Computed values

When Hg4ZnSeTe4 (I-4m2, #119) (+2% biaxial strain in the (001) plane) is calculated with DFT-r2SCAN, the strain energy Es is 3.239 meV atom⁻¹ and the average in-plane stress (tensile positive) is 0.775 GPa.
When Al4S2Se3Te (Pm, #6) is calculated with mTASK (remark: doubtful), the hole eff. mass (directional harmonic avg.) is 0.417 m0.
When m-GaTe is calculated with PBEsol+D3(BJ), the computed band gap Eg is 0.7 eV. In the lab, GaTe (C2/m) shows a band gap of 1.8 eV (layered, 0 K).
When URuSn5 (P4/mmm) is calculated with DFT-HSE06, the net spin moment is 0.3 μB per atom.
We ran DFT-r2SCAN on AuCu2GaS4 (I-42m) (+1% biaxial strain in the (001) plane) and found that its lattice parameter a is 5.453 angstrom, its c is 10.32 angstrom, its ρ_calc is 5.648 g/cm³, its mean nearest-neighbor separation is 2.300 angstrom, its distance from gallium to the closest atom in its first coordination shell is 2.287 angstrom and its first-shell Ga bond distance (max.) is 2.287 angstrom.
We ran SevenNet-0 (machine-learned potential) on Ta4IrCd3 (Pmmm) (remark: doubtful: it relaxed to a cell whose proportions differ from the given one's by over 8%) and found that its bulk modulus K is 190 GPa.
When C2H5N11O2 (P-1, #2) (at 1.5 GPa) is calculated with r2SCAN+D3(BJ)-ATM (remark: doubtful), the conduction-band effective mass is 8.47 m0.
We ran PET-OMat-S (machine-learned potential) on MgTe (P42/mnm, #136) (-0.5% uniaxial strain along [100]) and found that its atomic volume is 36 Å3/atom. Experiment gives unstrained MgTe (P63mc) a volume of 32.42 Å³/atom (diffraction).
When LuGa2Al2 (I4/mmm, #139) (+2% biaxial strain in the (001) plane, other dimensions held) is calculated with DFT-PBEsol, the electronic DOS in a window of about ±0.2 eV centered on the Fermi energy is 0.407 states/eV per atom, the strain energy Es is 7.664 meV atom⁻¹ and the average in-plane stress (tensile positive) is 3.368 GPa.
When LaZn4Ga2 (Cmmm, #65) (at 5 GPa) is calculated with PBEsol+SOC, the electronic DOS in a window of about ±0.2 eV centered on the Fermi energy is 0.302 states/eV per atom.
When C6Cl6 (P21/c) is calculated with HSE06+D3, the lattice parameter a is 8.221 angstrom, the lattice constant b is 3.942 angstrom, the c is 16.71 angstrom, the ρ_calc is 1.960 g/cm³, the mean nearest-neighbor separation is 1.547 angstrom and the interaxial angle β in the conventional cell is 117.0 °.
We ran PET-OMat-S (machine-learned potential) on Co3Cu3Sn2 (Pmmm, #47) and found that its softest optical mode frequency at q = 0 (negative if unstable) is 78.16 cm-1.
When CuAl2-type FeSn2 (+1.5% shear strain between [100] and [001]) is calculated with WC, the computed band gap Eg is 0.0 eV.
When VAu4 (I4/m, #87) (spins up-up-down) is calculated with vdW-DF2, the net spin moment is 0.1 μB per atom. Measurements on VAu4 (I4/m) find a saturation moment per atom of 0.2 μB (0 K, approximate value, ordered alloy).
We ran MN12-SX on SiC (P3m1) and found that its conduction-band effective mass is 0.36 m0. Experimentally, SiC (α, P63mc) has an electron mass of 0.62 m_e (weighted average over directions).
We ran DFT-r2SCAN on V2MnAl (P42/mmc, #131) (on the lattice of V2MoAl) and found that its electronic DOS in a window of about ±0.2 eV centered on the Fermi energy is 0.636 states/eV per atom.
When A15 V3Pt (-2% biaxial strain in the (001) plane) is calculated with DFT-r2SCAN, the computed band gap Eg is 0.0 eV. When unstrained V3Pt (A15, Pm-3n) is measured, the band gap is 0 eV (a metal, no gap).
When Fe3Mo (Pm-3n, #223) is calculated with MS-B86bl (remark: doubtful), the atomic volume is 12 Å3/atom.
When C4H5NO4S (P-1, #2) is calculated with rVV10 (remark: doubtful), the conduction-band effective mass is 2.92 m0.
We ran DFT-HSE06 on Ga5ScN6 (Pmm2, #25) and found that its computed band gap Eg is 3.2 eV.
When ZrCoSi (Pnma, #62) is calculated with DFT-PBEsol, the atomic volume is 14 Å3/atom.
When ZrTa2C3 (I4/mmm, #139) (+2.4% uniaxial strain along [100]) is calculated with r2SCAN+rVV10, the electronic DOS in a window of about ±0.2 eV centered on the Fermi energy is 0.291 states/eV per atom.
We ran DFT-PBEsol on a two-dimensional (2D) nanosheet of NbPtSe2Te2 (remark: doubtful) and found that its WF is 4.4 eV.
When CsRbPb2Br6 (P4/mmm) is calculated with DFT-PBEsol, the conduction-band effective mass is 0.19 m0.